First-principles data

Calculations on Pt3Ti2ZrSi3 (space group #156) with r2SCAN yield a cell volume per atom of 17.6 Å³/atom.
Calculations on PtPd3Se8 (space group #148) with PBEsol yield a cell volume per atom of 19.3 Å³/atom.
With MACE-MPA-0 (machine-learned potential), we obtain for BiFeBa2O6 (space group #225) (remark: not the ground state) a cell volume per atom of 14.8 Å³/atom.
With r2SCAN, we obtain for Ag2Cu3Al8 (space group Cmmm) a cell volume per atom of 16.1 Å³/atom.
With r2SCAN, we obtain for InAuNi2 (space group #119) a cell volume per atom of 14.5 Å³/atom.
With PET-OMAD-S (machine-learned potential), we obtain for ordered Ga0.25Al0.75Sb (space group #8) a cell volume per atom of 29.0 Å³/atom.
Calculations on ZrTiAs (space group I4/mmm) with r2SCAN yield a cell volume per atom of 17.7 Å³/atom.
With Stillinger-Weber (force field), we obtain for Zn5S4Te (space group I-4) a cell volume per atom of 21.6 Å³/atom.
Calculations on GaAlBaO4 (space group #173) with SOGGA11 yield a cell volume per atom of 16.4 Å³/atom.
Calculations on Zr2TaTiO8 (space group C222) with PBEsol yield a cell volume per atom of 13.3 Å³/atom.
In the lab, AlPtLi2 (F-43m) shows a volume of 13.47 Å³/atom (diffraction). Calculations on AlPtLi2 (space group #216) with r2SCAN+SOC yield a cell volume per atom of 13.5 Å³/atom.
Calculations on CrTeBr (space group #2) with rVV10 yield a cell volume per atom of 26.9 Å³/atom.